tetragonal SnSi6C (P-42m) was studied in LDA (remark: doubtful: it includes the strain energy of another functional's geometry), where its formation energy equals 0.30 eV/atom.

La6Cu2SiGeSe14 (P3) (-2.4% uniaxial strain along [1-100]) was studied in PBEsol (remark: without LO-TO splitting), where its highest zone-center phonon equals 425 cm-1.

CdZn3W4O16 (P2) was studied in r2SCAN, where its shortest distance from O to its first shell of neighbours equals 1.783 Å and its longest distance from O to its first shell of neighbours equals 2.194 Å.

RuPt (Pmma) (on the lattice of FePt) was studied in LDA, where its density of states within about 0.4 eV of the Fermi level equals 1.398 states/eV per atom.

Within r2SCAN, tetragonal Ba2Hg (I4/mmm) is found to have a density of 5.754 g/cm³, a mean distance to the nearest neighbour of 3.566 Å, a lattice constant a of 4.222 Å, a lattice constant c of 15.38 Å and a mean distance from the Hg site to its 8 nearest neighbours of 3.566 Å. When it is measured, a = 4.2, c = 15.19 Å (diffraction).

orthorhombic ordered Zn0.5Cd0.5S0.5Se0.5 (Pmc21) was studied in WC, where its calculated band gap equals 1.06 eV. In experiments on Zn0.5Cd0.5S0.5Se0.5 (wurtzite, P63mc), the band gap is 2.45 eV (film, 300 K, optical transmission).

ZrTiTa4Mo6 (C2/m) (at 2.5 GPa) was studied in PET-OMat-S (machine-learned potential), where its lowest optical phonon at the zone centre (negative if imaginary) equals 104.3 cm⁻¹.

Within SevenNet-0 (machine-learned potential), tetragonal Rh3CuAl4 (P4/mmm) (remark: without LO-TO splitting) is found to have a highest zone-center phonon of 356 cm-1.

Within r2SCAN, orthorhombic Sc2Pd2Zn (Immm) is found to have a density of states within about 0.2 eV of the Fermi level of 0.626 states/eV per atom, a Drude plasma energy (mean over directions) of 4.303 eV and a resistivity times mean free path, ρλ (mean over directions) of 12.95 10⁻¹⁶ Ω m².

In2AlBP4 (Amm2) was studied in LDA, where its volume equals 19.8 Å³/atom.

rhombohedral Y2Rh3Ge (R-3m) was studied in MACE-MPA-0 (machine-learned potential), where its formation energy equals -0.90 eV/atom.

tetragonal Ga2SiSe (I-42d) (biaxial ε∥ = -0.5%, (100) plane) was studied in PBEsol, where its volume equals 22.8 Å³/atom.